Calculated properties

As measured, SiO2 (P3221) has a band gap of 9.0 eV (quartz, approximate). Calculations on α-quartz SiO2 with HSE06@PBE yield a theoretical maximum gap around the Fermi energy of 7.795 eV and a theoretical E_LUMO − E_HOMO of 7.795 eV.

Calculations on a 2D slab of TaNbS4 (tantalum niobium sulfide) with r2SCAN yield a N(E) within ~0.4 eV of E_F of 0.603 states/eV per atom and a highest Γ-point phonon frequency of the simulation cell of 391.7 1/cm.

Measurements on MnRuAs (P-62m) find a net moment of 1.32 μB/atom (from the saturation magnetisation). Calculations on MnRuAs (P-62m) with PBE+rVV10L yield a net magnetic moment μ of 1.3 μ_B/atom.

With AM05, we obtain for Bi incorporated on the Ge sublattice (BiGe) in HfGeO4 (I41/a) (on 1 of 4 sublattice sites) (remark: doubtful: the moment doesn't fit the electron count, so bands are partly filled on this k-mesh) a cell spin magnetic moment of 0.780 Bohr magnetons and a largest local spin magnetic moment μ_spin of 0.129 Bohr magnetons.

Calculations on a neutral O interstitial (O(i)) in Al2AsSb (R3m) (supercell size: 28 atoms) with PBEsol yield a theoretical maximum gap around the Fermi energy of 0.571 eV and a theoretical E_LUMO − E_HOMO of 0.000 eV.

With AM05, we obtain for Pt2NiPdSi4 (platinum nickel palladium silicide) (Pm) (remark: doubtful: it includes the strain energy of another functional's geometry) an E_f of -0.7 eV/atom.

Calculations on a neutral Sb-on-As antisite in In5As4Sb (I-4) (30-atom cell, from the pure elements) with PET-OMAD-S+D3(BJ) (machine-learned potential) yield an E_f of 0.4 eV.

With SevenNet-0+D3(BJ) (machine-learned potential), we obtain for ScAl2GaO6 (scandium aluminum gallium oxide) (R3) a G_VRH of 100.9 GPa, a Hill Young's modulus E_H of 260.7 GPa, a second-order elastic constant C11 of 371.3 GPa, a second-order elastic constant C12 of 165.7 GPa, a second-order elastic constant C13 of 124.5 GPa and a second-order elastic constant C33 of 318.9 GPa.

Calculations on the beta-PbLi(110) surface (Pm-3m) (14.9 Å thick layer) with PBEsol yield a specific surface energy of 0.5 J m⁻².

With PBE, we obtain for MgZnO2 (magnesium zinc oxide) (C2/m) an E_f of -2.0 eV/atom.

Calculations on Nb2TiCN2 (Imm2) with PET-MAD-S 1.6 (machine-learned potential) yield a mean atomic volume of 11 A^3/atom.

With PBE, we obtain for CdAlInO4 (cadmium aluminum indium oxide) (Imma) a theoretical density of 6.005 g/cm3, a mean nearest-neighbour distance of 2.026 angstrom, a length of lattice vector a of 6.095 angstrom, a lattice constant b of 6.434 angstrom, a lattice parameter c of 8.976 angstrom and an In–neighbour distance averaged over the 6 closest atoms of 2.190 angstrom.